Computed values

niobium zirconium carbide (Nb2ZrC3) (space group P-3m1) was studied in r²SCAN, where its mean atomic volume equals 11.8 Å³/atom.
indium aluminum nitride (InAl3N4) (space group P3m1) was studied in r²SCAN, where its mean atomic volume equals 11.6 Å³/atom.
cubic CTi was studied in r²SCAN, where its mean atomic volume equals 10.1 Å³/atom. Measurements on it find a volume of 10.13 Å³/atom (diffraction).
fluorite-type AuGa2 (at p = 2.5 GPa) was studied in MACE-MPA-0 (machine-learned potential), where its mean atomic volume equals 19.3 Å³/atom. Experiment gives AuGa2 (Fm-3m) at ambient pressure a volume of 18.57 Å³/atom (diffraction).
CN2Ta2V (space group P3m1) was studied in SevenNet-0 (machine-learned potential), where its mean atomic volume equals 10.6 Å³/atom.
Within PET-OMat-S (machine-learned potential), BeCdSSe (space group P3m1) (biaxial ε_∥ = -3.6%, (0001) plane) is found to have a mean atomic volume of 20.4 Å³/atom.
HfSiC2 (space group R3m) (-2% uniaxial strain along [0001]) was studied in optB88-vdW, where its mean atomic volume equals 13.0 Å³/atom.
Within PBEsol, magnesium cadmium selenide (Mg3CdSe4) (space group P-43m) is found to have a mean atomic volume of 26.6 Å³/atom.
B1 SSc (at p = 7.5 GPa) was studied in TPSS (remark: doubtful: the cell isn't fully relaxed), where its mean atomic volume equals 16.6 Å³/atom. In experiments on SSc (Fm-3m) at ambient pressure, the volume is 17.23 Å³/atom (diffraction).
Within LDA+U, Zn2SiO4 (space group Fd-3m) is found to have a mean atomic volume of 9.4 Å³/atom. As measured, Zn2SiO4 (R-3) has a volume of 12.52 Å³/atom (diffraction).
rock-salt InN was studied in PET-OMat-S (machine-learned potential), where its mean atomic volume equals 13.1 Å³/atom. As measured, InN (P63mc) has a volume of 15.39 Å³/atom (diffraction).
cubic AsB (space group F-43m) (biaxial ε_∥ = +1.6%, (111) plane) was studied in optB88-vdW, where its mean atomic volume equals 14.4 Å³/atom. Measurements on unstrained AsB (F-43m) find a volume of 13.63 Å³/atom (diffraction).
Within PET-OMat-S (machine-learned potential), titanium tantalum carbide (TiTaC2) (space group P4/mmm) is found to have a mean atomic volume of 10.7 Å³/atom.
LuO8P2Sc (space group I-4m2) was studied in PBE, where its mean atomic volume equals 11.4 Å³/atom.
Within PET-OMat-S (machine-learned potential), molybdenum titanium carbide (MoTiC2) (space group P-3m1) is found to have a mean atomic volume of 10.7 Å³/atom.
B2 ReTi was studied in LDA, where its mean atomic volume equals 14.3 Å³/atom. Measurements on ReTi (Pm-3m) find a volume of 14.95 Å³/atom (diffraction).
Within PBE, AlMo intermetallic (space group Cmmm) is found to have a mean atomic volume of 15.3 Å³/atom.
zinc-blende CdSe (space group F-43m) was studied in bond-order (force field), where its mean atomic volume equals 27.6 Å³/atom. In the lab, CdSe (P63mc) shows a volume of 28.05 Å³/atom (diffraction).
Within optB88-vdW, cubic BP is found to have a mean atomic volume of 12.1 Å³/atom. Measurements on it find a volume of 11.77 Å³/atom (diffraction).
vanadium aluminum nitride (VAlN2) (space group P-4m2) was studied in PBEsol, where its mean atomic volume equals 10.8 Å³/atom.
Within EAM (force field), L12 Co3Ta (space group Pm-3m) is found to have a mean atomic volume of 12.3 Å³/atom. As measured, Co3Ta (Pm-3m) has a volume of 12.36 Å³/atom (diffraction).
4H-Ag (space group P63/mmc) (P63/mmc starting geometry) was studied in PET-MAD-S 1.6 (machine-learned potential), where its mean atomic volume equals 17.5 Å³/atom. As measured, it has a volume of 18.04 Å³/atom (diffraction).
Within optB86b-vdW, AsB2N (space group P-4m2) (biaxial ε_∥ = +2%, (001) plane) is found to have a mean atomic volume of 9.9 Å³/atom.
CaGaHSi (space group P3m1) (biaxial ε_∥ = +1.5%, (0001) plane) was studied in PBEsol, where its mean atomic volume equals 16.7 Å³/atom. When unstrained CaGaHSi (P3m1) is measured, the volume is 17.26 Å³/atom (diffraction).
Within r²SCAN, strontium magnesium nitride (SrMg2N2) (space group P-3m1) is found to have a mean atomic volume of 14.3 Å³/atom.
gamma-GeMg2O4 was studied in PET-MAD-S 1.6 (machine-learned potential), where its mean atomic volume equals 10.0 Å³/atom. As measured, it has a volume of 10.01 Å³/atom (diffraction).
CdZnS2 (space group P-4m2) (at 1 GPa) was studied in PET-MAD-S 1.6+D3(BJ) (machine-learned potential), where its mean atomic volume equals 21.6 Å³/atom.
Within PBE, rutile F2Zn is found to have a mean atomic volume of 12.2 Å³/atom. Experiment gives it a volume of 11.56 Å³/atom (diffraction).
Within BLYP, B3InP4 (space group P-43m) is found to have a mean atomic volume of 16.1 Å³/atom.
Within GFN1-xTB (tight binding), InAl2P2As (space group I-4m2) (-1.5% biaxial strain in the (001) plane) is found to have a mean atomic volume of 22.6 Å³/atom.
Within rigid-ion Morse (force field), rhombohedral BaO3Ti (+1.5% uniaxial strain parallel to [0001]) (remark: doubtful) is found to have a mean atomic volume of 12.9 Å³/atom. In the lab, unstrained BaO3Ti (R3m) shows a volume of 12.84 Å³/atom (diffraction).
lithium silver bromide (Li3AgBr4) (space group Pm-3m) was studied in r2SCAN+D3(BJ), where its mean atomic volume equals 21.5 Å³/atom.